When beta-Sn (space group #141) (+1.6% biaxial (100) strain at constant perpendicular cell length) is calculated with WC+SOC, the density of states within about 0.2 eV of the Fermi level is 0.507 states/eV per atom and the mean Fermi velocity is 11.87 10⁵ m/s.

We ran r2SCAN on rhombohedral LaYSnSe (space group #160) and found that its density of states within about 0.2 eV of the Fermi level is 0.303 states/eV per atom, its mean Fermi velocity is 4.143 10⁵ m/s, its Drude plasma energy (mean over directions) is 2.159 eV, its Drude plasma energy (in the basal plane) is 2.294 eV, its Drude plasma energy (along c) is 1.860 eV and its resistivity times mean free path, ρλ (mean over directions) is 52.06 10⁻¹⁶ Ω m².

We ran LDA on orthorhombic ScRhPdCu (space group #47) and found that its density of states within about 0.2 eV of the Fermi level is 0.557 states/eV per atom and its mean Fermi velocity is 4.094 10⁵ m/s.

When MgYZnGe2 (space group P3m1) is calculated with LDA, the density of states within about 0.2 eV of the Fermi level is 0.426 states/eV per atom.

We ran optPBE-vdW on tetragonal NaLaYAg (space group #99) and found that its density of states within about 0.2 eV of the Fermi level is 1.020 states/eV per atom.

We ran N12 on monoclinic SrIn4Bi2 (space group #12) (at the lattice parameters of BaIn4Bi2) and found that its density of states within about 0.2 eV of the Fermi level is 0.529 states/eV per atom.

We ran HISS on tetragonal Hf2ZrAl (space group #123) and found that its density of states within about 0.2 eV of the Fermi level is 0.657 states/eV per atom and its mean Fermi velocity is 3.325 10⁵ m/s.

When tetragonal TiTa2Nb3 (space group #123) (+3% [110] uniaxial strain) is calculated with r2SCAN+SOC, the density of states within about 0.2 eV of the Fermi level is 1.607 states/eV per atom, the energy relative to the unstrained cell is 4.324 meV/atom and the uniaxial stress, positive in tension is 2.902 GPa.

When tetragonal Au3AgNi2 (space group #123) is calculated with PBEsol, the density of states within about 0.2 eV of the Fermi level is 1.142 states/eV per atom, the spin polarisation near the Fermi level is -11.70 %, the shear modulus (Hill average) is 34.28 GPa, the Young's modulus (Hill average) is 96.52 GPa, the elastic constant C11 is 198.5 GPa and the elastic constant C12 is 158.3 GPa.

We ran HSEsol on TaWS2Se2 (space group P3m1) (+2% biaxial strain in the (0001) plane) and found that its density of states within about 0.2 eV of the Fermi level is 0.363 states/eV per atom.

When rhombohedral Y2InS (space group #166) is calculated with HSE06, the density of states within about 0.2 eV of the Fermi level is 0.391 states/eV per atom.

We ran r2SCAN on orthorhombic TiAu5 (space group #65) (at 15 GPa) and found that its density of states within about 0.2 eV of the Fermi level is 0.521 states/eV per atom, its spin polarisation near the Fermi level is 24.80 % and its largest spin moment on one atom is 0.725 μB.

We ran HISS on TiNbRu3Al (space group Amm2) and found that its density of states within about 0.2 eV of the Fermi level is 0.094 states/eV per atom.

We ran r2SCAN on monoclinic NiW3B4 (space group #8) (sheared by +5.4% between the [100] and [010] axes) and found that its density of states within about 0.2 eV of the Fermi level is 0.342 states/eV per atom, its energy relative to the unstrained cell is 17.51 meV/atom and its shear stress is 10.50 GPa.

We ran rMS-RPBEl on hexagonal MnAl2Si (space group #194) and found that its density of states within about 0.2 eV of the Fermi level is 0.440 states/eV per atom.

When monoclinic Bi3GaP4 (space group #6) (at the lattice parameters of In3GaP4) is calculated with r2SCAN, the density of states within about 0.2 eV of the Fermi level is 0.316 states/eV per atom.

When Zn2Si (space group Fm-3m) (+2% biaxial strain in the (001) plane) is calculated with LDA, the density of states within about 0.2 eV of the Fermi level is 0.222 states/eV per atom, the mean Fermi velocity is 10.05 10⁵ m/s, the energy relative to the unstrained cell is 4.067 meV/atom and the mean in-plane stress, positive in tension is 1.517 GPa.

We ran SOGGA on orthorhombic Sc2Zn (space group #63) and found that its density of states within about 0.2 eV of the Fermi level is 1.008 states/eV per atom.

When Sn2AsS (space group R-3m) (-3.6% uniaxial strain along [11-20], other dimensions held) is calculated with r2SCAN, the density of states within about 0.2 eV of the Fermi level is 0.432 states/eV per atom, the mean Fermi velocity is 7.486 10⁵ m/s and the uniaxial stress, positive in tension is -3.709 GPa.

When trigonal Hf3Se4Te2 (space group #164) is calculated with BEEF-vdW, the density of states within about 0.2 eV of the Fermi level is 0.191 states/eV per atom.

We ran r2SCAN on Pb4SiGe3 (space group P3m1) (-2.25% biaxial strain in the (10-10) plane) and found that its density of states within about 0.2 eV of the Fermi level is 0.124 states/eV per atom, its energy relative to the unstrained cell is 8.955 meV/atom and its mean in-plane stress, positive in tension is -2.141 GPa.

We ran PBEsol+D3(BJ) on face-centered tetragonal In (+2% uniaxial deformation along [001], cell otherwise fixed) and found that its density of states within about 0.2 eV of the Fermi level is 0.415 states/eV per atom, its mean Fermi velocity is 15.82 10⁵ m/s, its Drude plasma energy (mean over directions) is 10.77 eV, its Drude plasma energy (in the basal plane) is 10.61 eV, its Drude plasma energy (along c) is 11.06 eV and its resistivity times mean free path, ρλ (mean over directions) is 7.127 10⁻¹⁶ Ω m². As measured, unstrained In (I4/mmm) has a plasma energy of 10.9 eV (unrestricted Drude plus two-Lorentz fit).

We ran N12 on orthorhombic TaTiVSi6 (space group #42) and found that its density of states within about 0.2 eV of the Fermi level is 0.461 states/eV per atom.

We ran r2SCAN on cubic MgAuPtAl (space group #216) (at the lattice parameters of MgRhPtAl) and found that its density of states within about 0.2 eV of the Fermi level is 0.250 states/eV per atom, its mean Fermi velocity is 12.59 10⁵ m/s, its Drude plasma energy (mean over directions) is 8.682 eV and its resistivity times mean free path, ρλ (mean over directions) is 8.366 10⁻¹⁶ Ω m².

We ran r2SCAN on TaB (space group Cmcm) (+1.6% biaxial strain in the (001) plane, other dimensions held) and found that its density of states within about 0.2 eV of the Fermi level is 0.214 states/eV per atom, its mean Fermi velocity is 6.531 10⁵ m/s, its energy relative to the unstrained cell is 12.35 meV/atom and its mean in-plane stress, positive in tension is 10.55 GPa.

When hexagonal Y3RuAl3Si2 (space group #189) is calculated with PBEsol, the density of states within about 0.2 eV of the Fermi level is 0.376 states/eV per atom, the shear modulus (Hill average) is 72.07 GPa, the Young's modulus (Hill average) is 175.1 GPa, the elastic constant C11 is 171.5 GPa, the elastic constant C12 is 41.95 GPa and the elastic constant C13 is 78.32 GPa.

When tetragonal Au4SnSb (space group #123) is calculated with r2SCAN+SOC, the density of states within about 0.2 eV of the Fermi level is 0.296 states/eV per atom.

We ran r2SCAN+D3(BJ) on tetragonal Al4BiSb3 (space group #107) and found that its density of states within about 0.2 eV of the Fermi level is 0.136 states/eV per atom.

When trigonal ordered SnS0.5SeTe0.5 (space group #156) is calculated with LDA (VWN), the density of states within about 0.2 eV of the Fermi level is 0.237 states/eV per atom.

When tetragonal AuB (space group #129) (at the lattice parameters of IrB) is calculated with r2SCAN, the density of states within about 0.2 eV of the Fermi level is 0.305 states/eV per atom, the Drude plasma energy (mean over directions) is 6.312 eV, the Drude plasma energy (in the basal plane) is 5.437 eV, the Drude plasma energy (along c) is 7.772 eV, the resistivity times mean free path, ρλ (mean over directions) is 9.918 10⁻¹⁶ Ω m² and the resistivity times mean free path, ρλ (in the basal plane) is 14.24 10⁻¹⁶ Ω m².

When VCo3Al2 (space group P4/mmm) (+2.4% uniaxial strain along [001], other dimensions held) is calculated with LDA, the density of states within about 0.2 eV of the Fermi level is 1.186 states/eV per atom, the spin polarisation near the Fermi level is 4.69 % and the largest spin moment on one atom is 0.297 μB.

We ran WC on tetragonal HfPdAgSi2 (space group #119) (at the lattice parameters of HfPdCuSi2) and found that its density of states within about 0.2 eV of the Fermi level is 0.280 states/eV per atom.